{"formula": "PbHgS₂", "sg": "#31", "case": "at 1 gigapascals", "xc": "DFT-HSE06", "volume per atom [Å³ per atom]": 28}
{"formula": "HfNb₄", "sg": "#12", "xc": "DFT-PBEsol", "volume per atom [Å³ per atom]": 18}
{"formula": "Rb₂MnI₄", "sg": "#139", "xc": "DFT-HSE06", "volume per atom [Å³ per atom]": 44}
{"formula": "cinnabar (mercury sulfide)", "sg": "#154", "case": "uniaxial strain ε = -0.75% along [0001]", "xc": "rev-vdW-DF2", "volume per atom [Å³ per atom]": 24, "experimental value": "unstrained HgS (P3221): volume 23.55 Å³/atom (diffraction)"}